DFT results

We ran vdW-DF-cx on Ba<sub>3</sub>Ta<sub>2</sub>Se<sub>9</sub> (space group P2<sub>1</sub>/c) and found that its E<sub>form</sub> is -1.32 eV/atom.
When L12 ScRh<sub>3</sub> is calculated with DFT-r2SCAN, the E<sub>form</sub> is -0.65 eV/atom. In the lab, ScRh3 (Pm-3m) shows a formation enthalpy of -206.8 kJ/mol, or -0.5358 eV/atom (powder, direct synthesis calorimetry).
We ran revPBE on diaspore (AlO(OH)) (space group Pnma) and found that its E<sub>form</sub> is -2.11 eV/atom. As measured, AlO(OH) (Pnma) has a formation enthalpy of -1000 kJ/mol, or -2.591 eV/atom (α, orthorhombic, 298.15 K).
When Cd<sub>2</sub>SiO<sub>4</sub> (space group Fddd) is calculated with BLYP, the E<sub>form</sub> is -1.87 eV/atom.
When Ni<sub>2</sub>B (space group I4/mcm) is calculated with DFT-r2SCAN, the E<sub>form</sub> is -0.29 eV/atom. In the lab, Ni2B (I4/mcm) shows a formation enthalpy of -0.22 eV/atom (tetragonal, 298 K).
When monteponite (CdO) is calculated with vdW-DF3-opt2, the E<sub>form</sub> is -1.18 eV/atom. In experiments on it, the formation enthalpy is -258.35 kJ/mol (monteponite).
We ran DFT-PBEsol on Ba3Sr2Ti5O15 (space group C2/m) and found that its E<sub>form</sub> is -3.23 eV/atom.
When monazite LaPO<sub>4</sub> is calculated with r²SCAN+D4, the E<sub>form</sub> is -3.35 eV/atom. In the lab, it shows a formation enthalpy of -1994 kJ/mol (powder, 298 K, oxide melt solution calorimetry).
When orthorhombic GeS2 (space group Fdd2) is calculated with BEEF-vdW, with its ensemble's spread, the E<sub>form</sub> is -0.34 eV/atom. In the lab, GeS2 (phase not stated) shows a formation enthalpy of -125.4 kJ/mol (298 K).
We ran rev-vdW-DF2 on cubic Lu<sub>2</sub>O<sub>3</sub> and found that its E<sub>form</sub> is -3.71 eV/atom. When Lu2O3 (Ia-3) is measured, the formation enthalpy is -1878 kJ/mol (C-type).
We ran HSEsol on K4Si23 (space group Pm-3n) and found that its E<sub>form</sub> is -0.01 eV/atom.
When scheelite SrWO4 (space group I41/a) is calculated with RPBE, the E<sub>form</sub> is -2.56 eV/atom. As measured, it has a formation enthalpy of -1639.7 kJ/mol (tetragonal, 298 K).